{"formula": "Na2SrSe2", "sg": "P-3m1", "xc": "DFT-HSE06", "volume [Å3/atom]": 27.8}
{"formula": "La6As2P3Te", "sg": "C2/m", "xc": "MACE-MPA-0 (machine-learned potential)", "volume [Å3/atom]": 29.4}
{"formula": "W5Si3", "sg": "I4/mcm", "xc": "DFT-PBEsol", "volume [Å3/atom]": 14.2}
{"formula": "Co13Sn3", "sg": "Pm-3m", "xc": "DFT-r2SCAN", "volume [Å3/atom]": 12.6}
{"formula": "NpCr2Ge2", "sg": "I4/mmm", "xc": "DFT-HSE06", "volume [Å3/atom]": 18.6}
{"formula": "Cd2SSe", "sg": "I4_1/amd", "xc": "PET-OMat-S (machine-learned potential)", "volume [Å3/atom]": 22.3}
{"formula": "LaZnGeI", "sg": "R-3m", "case": "+1.2% biaxial strain in the (0001) plane", "xc": "PET-OMat-S+D3(BJ) (machine-learned potential)", "volume [Å3/atom]": 29.0}
{"formula": "HgI", "sg": "I4/mmm", "case": "at 0.5 GPa", "xc": "BEEF-vdW", "volume [Å3/atom]": 39.6, "experiment": "HgI (I4/mmm) at ambient pressure: volume 35.39 Å³/atom (diffraction)"}
{"formula": "FeAu3F7", "sg": "Cmmm", "xc": "DFT-PBEsol", "volume [Å3/atom]": 16.7}
{"formula": "P3Cl14Br", "sg": "I4/m", "xc": "DFT-PBEsol", "volume [Å3/atom]": 26.0}
{"formula": "PdNi8CuSn2", "sg": "P3m1", "xc": "MACE-MPA-0 (machine-learned potential)", "volume [Å3/atom]": 12.8}
{"formula": "N", "sg": "P2_1", "case": "at 3 GPa", "xc": "PET-MAD-S 1.6+D3(BJ) (machine-learned potential)", "remark": "doubtful", "volume [Å3/atom]": 15.6}
{"formula": "MgZnMo2As4", "sg": "P-3m1", "xc": "DFT-r2SCAN", "volume [Å3/atom]": 17.8}
{"formula": "ZnCdSbN3", "sg": "Cm", "xc": "DFT-PBEsol", "volume [Å3/atom]": 14.3}
{"formula": "Mg5S4Te", "sg": "I-4", "xc": "DFT-HSE06", "volume [Å3/atom]": 24.5}
{"formula": "Ga2TeSe2", "sg": "P1", "case": "+2.4% biaxial strain in the (001) plane", "xc": "DFT-r2SCAN", "volume [Å3/atom]": 28.8, "experiment": "unstrained Ga2TeSe2 (I41md): volume 28.26 Å³/atom (diffraction)"}
{"formula": "CdSbSe2Cl", "sg": "C2/m", "xc": "SOGGA", "volume [Å3/atom]": 25.3}
{"formula": "B2 YAs", "xc": "PET-OMat-S (machine-learned potential)", "volume [Å3/atom]": 22.9, "experiment": "YAs (Fm-3m): volume 24.21 Å³/atom (diffraction)"}
{"formula": "NbMoW5", "sg": "Cm", "case": "-3% biaxial strain in the (001) plane", "xc": "MACE-MPA-0 (machine-learned potential)", "volume [Å3/atom]": 15.9}
{"formula": "InGaPSb", "sg": "P222_1", "xc": "DFT-r2SCAN", "volume [Å3/atom]": 27.2}
{"formula": "Ti4Al3", "sg": "P6/mmm", "xc": "SevenNet-0 (machine-learned potential)", "volume [Å3/atom]": 16.7}
{"formula": "SrBi2NbO6", "sg": "R3", "xc": "DFT-r2SCAN", "volume [Å3/atom]": 15.3}
{"formula": "V6GePb", "sg": "Pm-3", "case": "at 6 GPa", "xc": "DFT-PBEsol", "volume [Å3/atom]": 13.8}
{"formula": "C2H6Br5SeTa", "sg": "Cmc2_1", "case": "+1.6% biaxial strain in the (100) plane", "xc": "PET-OMAD-S+D3(BJ) (machine-learned potential)", "volume [Å3/atom]": 18.5}